{"compound": "hexagonal diamond elemental silicon", "space_group": "P63/mmc, no. 194", "system": "uniaxial strain ∥ [0001]: +1%, transverse dimensions constant", "method": "PET-MAD-S 1.6 (machine-learned potential)", "lowest optical phonon at the zone centre (negative if imaginary) [cm⁻¹]": 122.4}
{"compound": "TiV2N", "space_group": "P4/nmm, no. 129", "method": "DFT-LDA", "density of states within about 0.2 eV of the Fermi level [states/eV per atom]": 0.753}
{"compound": "Mn2AlGe", "space_group": "I4mm, no. 107", "system": "uniaxial strain ∥ [110]: -1%", "method": "r2SCAN meta-GGA", "mean transverse strain [%]": 0.229}
{"compound": "ordered In0.2Al0.8Sb", "space_group": "I-4m2, no. 119", "method": "DFT (PBEsol)", "bulk modulus [GPa]": 51}
{"compound": "ZnLaPt2Al2", "space_group": "P-3m1, no. 164", "method": "r2SCAN meta-GGA", "density of states within about 0.2 eV of the Fermi level [states/eV per atom]": 0.394}
{"compound": "Ca2VO3", "space_group": "Immm", "method": "DFT (PBEsol)", "remark": "doubtful", "electron effective mass [m_e]": 1.04}
{"compound": "TaHfMoRh", "space_group": "P4mm, no. 99", "system": "lattice fixed to that of TaNbMoRh", "method": "r2SCAN meta-GGA", "resistivity times mean free path, ρλ (along c) [10⁻¹⁶ Ω m²]": 38.61}
{"compound": "cubic perovskite caesium magnesium chloride", "space_group": "Pm-3m, no. 221", "system": "pressure: 1 GPa", "method": "r2SCAN meta-GGA", "lowest optical phonon at the zone centre (negative if imaginary) [cm⁻¹]": 90.22, "mean electronic relative permittivity": 2.894, "long-wavelength refractive index (mean over directions)": 1.701, "birefringence (extraordinary less ordinary index)": 0.000}
{"compound": "CoPt5Fe2", "space_group": "I4/mmm, no. 139", "method": "DFT (PBEsol)", "formation energy [eV/atom]": -0.2}
{"compound": "Cs3Au2Br", "space_group": "Immm, no. 71", "method": "PET-OMat-S (machine-learned potential)", "bulk modulus [GPa]": 8}
{"compound": "Sr4Sc4In3Ga", "space_group": "I4mm", "system": "+2% uniaxial strain along [110], other dimensions held", "method": "optB88-vdW", "density of states within about 0.4 eV of the Fermi level [states/eV per atom]": 0.751}
{"compound": "Hg2Zn2Se3Te", "space_group": "P-4m2", "method": "HSE06 hybrid DFT", "calculated smallest direct gap [eV]": 0.554}
{"compound": "CrIr", "space_group": "Pmma, no. 51", "method": "HSE06 hybrid DFT", "remark": "without LO-TO splitting", "highest zone-center phonon [cm-1]": 282}
{"compound": "magnesium orthogermanate (Mg2GeO4)", "space_group": "Imma, no. 74", "method": "r2SCAN meta-GGA", "volume [Å³/atom]": 10, "lab value": "Mg2GeO4 (Fd-3m): volume = 10.01 Å³/atom (diffraction)"}
{"compound": "TiAuZnAl", "space_group": "F-43m", "method": "HSE03+SOC", "calculated band gap [eV]": 0.0}
{"compound": "Lu2TiO5", "space_group": "C2/c", "method": "DFT (PBEsol)", "volume [Å³/atom]": 12}